Computed values

When H2S (hydrogen sulfide) in P42nm, tetragonal is calculated with MACE-MPA-0+D3(BJ) (machine-learned potential), the volume per atom is 14.3 Å3/atom. Measurements on H2S (P42) find a volume of 15.50 Å³/atom (diffraction).

We ran MACE-MPA-0 (machine-learned potential) on Tl2ClI in Amm2, orthorhombic (-4.5% [100] uniaxial strain) and found that its volume per atom is 39.1 Å3/atom.

When LiSi2 in P-3m1, trigonal is calculated with WC, the volume per atom is 18.3 Å3/atom.

When Al2AsP in P-4m2 (-1.5% uniaxial strain along [110]) is calculated with DFT-r2SCAN, the volume per atom is 21.6 Å3/atom.

We ran DFT-PBEsol on VMoN2 in P4/mmm, tetragonal (under an applied pressure of 3 GPa) and found that its volume per atom is 9.2 Å3/atom.

We ran DFT-PBEsol on NbRu in P4/mmm, tetragonal and found that its volume per atom is 15.6 Å3/atom. In the lab, NbRu (P4/mmm) shows a volume of 15.21 Å³/atom (diffraction).

We ran DFT-PBE on Ge2CdZnO4 in Cm, monoclinic and found that its volume per atom is 15.9 Å3/atom.

We ran PET-OMat-S (machine-learned potential) on CdZnV2O7 in C2, monoclinic (ε_biax = +1.5% in the (001) plane) and found that its volume per atom is 13.9 Å3/atom.

When K2PbCuBr6 in Fm-3m is calculated with revPBE, the volume per atom is 35.5 Å3/atom.

We ran CHGNet 0.3.0 (machine-learned potential) on Au2HgIn in P-6m2, hexagonal (under an applied pressure of 0.5 GPa) and found that its volume per atom is 23.3 Å3/atom.

We ran DFT-PBE on trigonal platinum dibismuthide in P31m, trigonal and found that its volume per atom is 27.5 Å3/atom. As measured, PtBi2 (Pa-3) has a volume of 25.09 Å³/atom (diffraction).

We ran MACE-MPA-0 (machine-learned potential) on Ge3Si in C2/m, monoclinic (+1% [001] uniaxial strain) and found that its volume per atom is 22.6 Å3/atom.

When EuSrZr2O6 in Cmmm, orthorhombic is calculated with PBE+U, the volume per atom is 14.2 Å3/atom.

When BaSrHf2O6 in I-42m, tetragonal is calculated with DFT-PBE, the volume per atom is 14.5 Å3/atom.

When GeO2 (germanium dioxide) in Pccn, orthorhombic (ε_biax = +4.5% in the (001) plane) is calculated with DFT-PBE, the volume per atom is 17.2 Å3/atom. In the lab, unstrained GeO2 (P42/mnm) shows a volume of 9.23 Å³/atom (diffraction).

We ran DFT (LDA) on Ti2VCN2 in C2/m, monoclinic (ε_biax = -1.5% in the (100) plane) and found that its volume per atom is 8.9 Å3/atom.

When ZrTa2 in I4/mmm (+1.5% uniaxial strain along [001]) is calculated with DFT-PBEsol, the volume per atom is 19.2 Å3/atom.

We ran PET-OMat-S (machine-learned potential) on TaRuCoAl in P4mm, tetragonal and found that its volume per atom is 14.1 Å3/atom.

When MgSnAs2 in R3m, rhombohedral (-3% [0001] uniaxial strain) is calculated with MACE-MPA-0 (machine-learned potential), the volume per atom is 28.2 Å3/atom.

When Co2SiO4 (cobalt orthosilicate) in Fd-3m, cubic (ε_biax = -0.5% in the (001) plane) is calculated with rigid-ion Morse (force field), the volume per atom is 9.6 Å3/atom. Measurements on unstrained Co2SiO4 (Pnma) find a volume of 10.62 Å³/atom (diffraction).

When SiMo4Ge7 in Pm, monoclinic (ε_biax = +4.5% in the (001) plane) is calculated with DFT-r2SCAN, the volume per atom is 16.6 Å3/atom.

We ran DFT-r2SCAN on InGaSbBi in R3m, rhombohedral and found that its volume per atom is 33.8 Å3/atom.

We ran DFT-r2SCAN on SnSi3O8 in C2/m, monoclinic and found that its volume per atom is 8.8 Å3/atom.

When In2GaAlO6 in P-6m2 is calculated with MACE-MPA-0+D3(BJ) (machine-learned potential), the volume per atom is 11.4 Å3/atom.

When CsAg2Cl3 in Cmcm, orthorhombic is calculated with DFT-PBEsol, the volume per atom is 29.6 Å3/atom.

We ran DFT (LDA) on WS2 (tungsten disulfide) in P-3m1, trigonal and found that its volume per atom is 16.9 Å3/atom. Experimentally, WS2 (R3m) has a volume of 17.74 Å³/atom (diffraction).

We ran PET-OMAD-S (machine-learned potential) on YSc2In3N6 in C2/m, monoclinic (+0.8% [010] uniaxial strain) and found that its volume per atom is 12.5 Å3/atom.

We ran PET-OMat-S (machine-learned potential) on Ta5VC3N3 in Imm2 and found that its volume per atom is 11.6 Å3/atom.

When B4N3P in Imm2, orthorhombic is calculated with GFN1-xTB (tight binding), the volume per atom is 10.3 Å3/atom.

When AgInS2 in Ama2 is calculated with DFT-PBEsol, the volume per atom is 24.0 Å3/atom. In the lab, AgInS2 (R-3m) shows a volume of 19.76 Å³/atom (diffraction).

When GaVO4 (gallium vanadate) in P-421m, tetragonal is calculated with DFT-PBEsol, the volume per atom is 10.1 Å3/atom.

We ran DFT-PBEsol on Sn2C3Si3 in P3m1, trigonal and found that its volume per atom is 15.3 Å3/atom.